Computed values

YSc2N3 (P-3m1), -1.6% uniaxial strain along [1-100]
functional: PBE
energy relative to the unstrained structure: 3.385 meV per atom
uniaxial stress (tension positive): -5.286 GPa

Mo4SSe4Te3 (P3m1), +3% (0001) biaxial strain
functional: PBE+D3(BJ)
remark: without LO-TO splitting
maximum zone-center phonon frequency (no LO-TO splitting): 382 cm⁻¹

Ni8GeSi7 (R3)
functional: MACE-MPA-0 (machine-learned potential)
arithmetic mean of the Voigt and Reuss shear moduli: 60.86 GPa
E_VRH: 164.2 GPa
c11: 271.6 GPa
c12: 139.1 GPa
c13: 140.6 GPa
c33: 253.4 GPa

Ni3CoSi4 (Pm)
functional: PBE
ΔEf: -0.52 eV per atom

VZr (Cmmm)
functional: MACE-MPA-0 (machine-learned potential)
volume per atom: 18.3 A^3/atom

BiCuPd2 (P-6m2), with the lattice vectors of Pd2CuSn
functional: PBEsol
⟨dNN⟩: 2.590 Å
average nearest-neighbor distance at the 6-coordinate Bi site: 2.657 Å

SnCs2Br3I3 (R3m), +1% (11-20) biaxial strain
functional: PBEsol
calculated band gap Eg: 0.44 eV
experiment: unstrained SnCs2Br3I3 (cubic, Fm-3m): band gap = 1.43 eV

CuTaS2 (P6_3mc), -1.5% (0001) biaxial strain
functional: PBE
lattice strain Δd/d0 of the (0001) planes: 1.092 %

MoZrN2 (P-3m1), -2% uniaxial strain parallel to [0001]
functional: PBEsol
lattice parameter a: 2.955 Å
c: 5.694 Å
calculated density: 8.297 g/cm3
⟨dNN⟩: 2.199 Å
shortest bond length from Zr to its first coordination sphere: 2.271 Å
longest Zr–X distance (X = first-shell neighbor): 2.271 Å

WMoSTe3, sheet
functional: LDA
remark: doubtful
VBM depth below vacuum: 4.95 eV

HfTa6SiC4 (P-6m2)
functional: PW91
remark: doubtful: it includes the strain energy of another functional's geometry
ΔEf: -0.53 eV per atom

PbGeF8 (C2/m)
functional: PET-MAD-S 1.6+D3(BJ) (machine-learned potential)
ΔEf: -2.28 eV per atom

RbLiAu2 (P4/mmm), at 4 GPa
functional: PBE+D3(BJ)
remark: doubtful
avg. Fermi velocity vF: 5.870 10⁵ m/s

AuNaBr2 (R-3m), with the lattice vectors of AgAuBr2
functional: r2SCAN
harmonic mean of the directional hole effective masses: 1.138 m_0

PtCo9Al2 (P-3m1), at 2.5 GPa
functional: PBEsol
average DOS within approximately ±0.4 eV of the Fermi level: 1.133 states/eV per atom
spin polarization ratio near the Fermi energy: -61.86 %
maximum atom-resolved spin moment: 1.769 μ_B

NbScO4 (P2_1)
functional: r2SCAN
remark: doubtful
harmonic mean of the directional hole effective masses: 1.821 m_0

Al2In (I4/mmm), under an applied pressure of 4 GPa
functional: PET-OMAD-S (machine-learned potential)
remark: without LO-TO splitting
maximum zone-center phonon frequency (no LO-TO splitting): 294 cm⁻¹

Ni3Co2Si10 (Immm), +3% uniaxial strain parallel to [100]
functional: PBEsol
energy relative to the unstrained structure: 7.424 meV per atom
uniaxial stress (tension positive): 6.441 GPa

Zr2Hf3N5 (R-3m), -1.5% (0001) biaxial strain
functional: vdW-DF-C09
average DOS within approximately ±0.2 eV of the Fermi level: 0.319 states/eV per atom
energy relative to the unstrained structure: 7.913 meV per atom
mean biaxial stress (tension positive): -7.368 GPa

Ge2In2STe4 (Cm), at 2 GPa
functional: r2SCAN
lattice parameter a: 13.04 Å
lattice constant b: 5.873 Å
c: 9.146 Å
calculated density: 6.140 g/cm3
⟨dNN⟩: 2.710 Å
shortest bond length from S to its first coordination sphere: 2.574 Å

Sr2BiTaO6 (Pmm2), at 8 GPa
functional: PBEsol
lattice parameter a: 3.946 Å
lattice constant b: 7.588 Å
c: 5.020 Å
calculated density: 7.304 g/cm3
⟨dNN⟩: 2.070 Å
shortest bond length from Sr to its first coordination sphere: 2.361 Å

cubic double perovskite InAgCs2Br6, under an applied pressure of 3 GPa
functional: PBE0
calculated Eg^dir: 1.823 eV
experiment: InAgCs2Br6 (Fm-3m) at ambient pressure: optical gap = 2.36 eV (powder, diffuse reflectance)

Te-I, +1.5% [1-100]/[0001] shear strain
functional: optB88-vdW
remark: doubtful: the gap is so narrow that the bands may be crossed or inverted
calculated Eg^dir: 0.078 eV
experiment: unstrained Te (P3221): band gap = 0.33 eV

Mn2PSbS6, 2D sheet
functional: PBE
⟨dNN⟩: 2.225 Å
thickness between the outermost atoms: 3.385 Å
lattice parameter a: 6.022 Å
average nearest-neighbor distance at the 4-coordinate Sb site: 2.612 Å